First-principles data

Formula & Space group & System & Functional & Remark & Result & measured \\
\hline
φ-AgIn$_{2}$ & - & - & r²SCAN & - & lattice constant a 6.9029 Å; lattice constant c 5.6418 Å & a = 6.883, c = 5.615 Å (CuAl2 type) \\
Mg3Ir & P63/mmc & - & r²SCAN & - & lattice constant a 4.550 Å; lattice constant c 8.208 Å & a = 4.549, c = 8.229 Å (diffraction) \\
rutile TiO2 with 4 Ta for Ti and 1 Ti vacancy in 12 formula units & - & lowest arrangement found, stress-free, space group Pmmm, the ideal rutile cell's axes a ≤ b & LDA & not checked against measurements; the rutile cell can't hold a distortion that may lower it & lattice constant a 4.625 Å; lattice constant b 4.625 Å; lattice constant c 2.970 Å; volume per formula unit 31.77 Å³ & - \\
BMo & I4$_{1}$/amd & - & r²SCAN & - & lattice constant a 3.116 Å; lattice constant c 16.959 Å & a = 3.11, c = 16.95 Å (tetragonal) \\
planar-constrained hexagonal h-AlN with 41.7% of the cations replaced by Sc & - & fully relaxed Al$_{28}$Sc$_{20}$N$_{48}$ supercell, one special quasi-random structure & LDA & - & lattice constant a 3.442 Å; lattice constant c 4.253 Å & - \\
Mo$_{6}$S$_{8}$Sb & R$\bar{3}$ & - & r²SCAN & - & lattice constant a (hexagonal axes) 9.252 Å; lattice constant c (hexagonal axes) 11.223 Å & - \\
(Zn, Hf)-codoped GaN in the rocksalt structure (4.17% and 4.17% of cation sites, respectively) & - & fully relaxed Ga$_{44}$Zn$_{2}$Hf$_{2}$N$_{48}$ supercell, one special quasi-random structure & r²SCAN & not checked against measurements & lattice constant a 4.243 Å & - \\
wurtzite Al$_{0.83}$Sc$_{0.17}$N doped with 2.08% In on the cation sites & - & fully relaxed Al$_{39}$Sc$_{8}$InN$_{48}$ supercell, one special quasi-random structure & r²SCAN & not checked against measurements & lattice constant a 3.189 Å; lattice constant c 5.036 Å & - \\
wurtzite Al0.75Sc0.25N with Zr on 6.25% of the cation sites and compensating vacancies on 2.08% of the cation sites & - & (0001) film at +2% biaxial strain, one quasi-random Al32Sc12Zr3N48 cell & GGA-PBEsol & not checked against measurements & lattice constant a 3.349 Å; lattice constant c 4.763 Å & - \\
Ba-substituted perovskite SrTiO$_{3}$ (4 Ba on Sr sites per 8 formula units) & - & one quasi-random cell, (001) film at +3% biaxial strain, space group Ama2, pseudocubic axes a ≤ b & LDA & not checked against measurements; for one orientation of the dopants & lattice constant a 4.018 Å; lattice constant b 4.018 Å; lattice constant c 3.820 Å; volume per formula unit 61.67 Å³; mean bond angle at the anions that join octahedra 170.6 degrees & - \\
Ruddlesden-Popper Sr$_{3}$Ti$_{2}$O$_{7}$ with 2 Sr replaced by K and 2 Ti replaced by Ta per 2 formula units & - & lowest arrangement found, stress-free, space group C2, the ideal Ruddlesden-Popper cell's axes a ≤ b & r2SCAN+rVV10 & not checked against measurements & lattice constant a 3.913 Å; lattice constant b 3.914 Å; lattice constant c 20.973 Å; volume per formula unit 160.59 Å³; mean bond angle at the anions that join octahedra 166.9 degrees & - \\
planar-constrained hexagonal h-Al$_{0.75}$Sc$_{0.25}$N with 25% of the cations replaced by Ga & - & fully relaxed Al$_{24}$Sc$_{12}$Ga$_{12}$N$_{48}$ supercell, one special quasi-random structure & LDA & - & lattice constant a 3.381 Å; lattice constant c 4.302 Å & - \\
Pca2₁ HfO$_{2}$ with 6.25% La on cation sites, compensated by vacancies on 1.56% of O sites & - & (111) layer biaxially strained by 0%, one Hf$_{30}$La$_{2}$O$_{63}$ quasirandom cell, no configurational averaging & GGA-PBEsol & not checked against measurements & lattice constant a 5.255 Å; lattice constant b 5.045 Å; lattice constant c 5.093 Å & - \\
Al$_{3}$Pt$_{2}$ & P$\bar{3}$m1 & - & GGA-PBEsol & - & lattice constant a 4.2044 Å; lattice constant c 5.1843 Å & a = 4.207, c = 5.173 Å (Ni2Al3 type, powder XRD with LaB6 standard) \\
LaPd & Cmcm & - & RPBE & - & lattice constant a 4.0255 Å; lattice constant b 11.2743 Å; lattice constant c 4.7256 Å & a = 3.947, b = 11.036, c = 4.663 Å (Guinier powder diffraction, on the paper's own axes) \\
nonpolar layered hexagonal Al$_{0.67}$Sc$_{0.33}$N in which the layers are held flat, calcium substitutes for 12.5% of the cations and 4.17% of the nitrogen sites are left empty to compensate & - & fully relaxed Al$_{26}$Sc$_{16}$Ca$_{6}$N$_{46}$ supercell, one special quasi-random structure & r²SCAN & not checked against measurements & lattice constant a 3.521 Å; lattice constant c 4.390 Å & - \\
planar-constrained hexagonal h-ZnO with 50% of the cations replaced by Mg & - & wz (0001) in-plane lattice, ε$_{∥}$ = +3%, 1 SQS, Zn$_{24}$Mg$_{24}$O$_{48}$ & r2SCAN+rVV10 & not checked against measurements & lattice constant a 3.345 Å; lattice constant c 4.427 Å & - \\
LuPt$_{2}$Si$_{2}$ & I4/mmm & - & GGA-PBEsol & the lattice has imaginary phonons at 295 K in one or more functionals & lattice constant a 4.0955 Å; lattice constant c 9.8115 Å & a = 4.095, c = 9.939 Å (diffraction) \\
rutile-type TiO$_{2}$ with 2 substitutional Al on the Ti sublattice and 1 vacancy on the O sublattice per 16-formula-unit cell & - & most stable configuration found, (110)-oriented film coherently strained on RuO$_{2}$, Cm symmetry, ideal rutile axes with a ≤ b & LDA & not checked against measurements; the rutile cell can't hold a distortion that may lower it; for one orientation of the dopants & lattice constant a 4.443 Å; lattice constant b 4.443 Å; lattice constant c 3.077 Å; volume per formula unit 30.36 Å³; largest deviation of a cell angle from 90° 1.4 degrees & - \\
Pca2₁ HfO$_{2}$ with 6.25% Sc on cation sites, compensated by vacancies on 1.56% of O sites & - & (001) layer biaxially strained by 0%, one Hf$_{30}$Sc$_{2}$O$_{63}$ quasirandom cell, no configurational averaging & LDA & not checked against measurements & lattice constant a 5.174 Å; lattice constant b 4.977 Å; lattice constant c 5.009 Å & - \\
periodic stack of TiO$_{2}$ and SiO$_{2}$ (001) layers sharing one rutile lattice & - & (m, n) = (7, 1) cation layers, stress σ = 0, SG C2/m, ideal rutile basis, a ≤ b & GGA-PBEsol & not checked against measurements & lattice constant a 4.548 Å; lattice constant b 4.548 Å; lattice constant c 2.914 Å; volume per formula unit 30.14 Å³; largest deviation of a cell angle from 90° 0.3 degrees & - \\
wurtzite AlN with Ga on 16.7% of the cation sites & - & stress-free, one quasi-random Al40Ga8N48 cell & r²SCAN & - & lattice constant a 3.119 Å; lattice constant c 5.019 Å & - \\
Pca2₁ ZrO$_{2}$ with 6.25% Ba on cation sites, compensated by vacancies on 3.12% of O sites & - & fully relaxed Zr$_{30}$Ba$_{2}$O$_{62}$ supercell, one special quasi-random structure & GGA-PBEsol & not checked against measurements & lattice constant a 5.299 Å; lattice constant b 5.049 Å; lattice constant c 5.132 Å & - \\
the 180° domain wall on (010) in polar orthorhombic (Pca21) Hf0.750Ti0.250O2 & - & with the tetragonal pattern reversed and the polar layers in register, which is locally Pbca, one random arrangement of 168 sites & r2SCAN+rVV10 & - & lattice constant a (of a single domain) 5.210 Å; lattice constant b (of a single domain) 4.938 Å; lattice constant c (of a single domain) 4.990 Å & - \\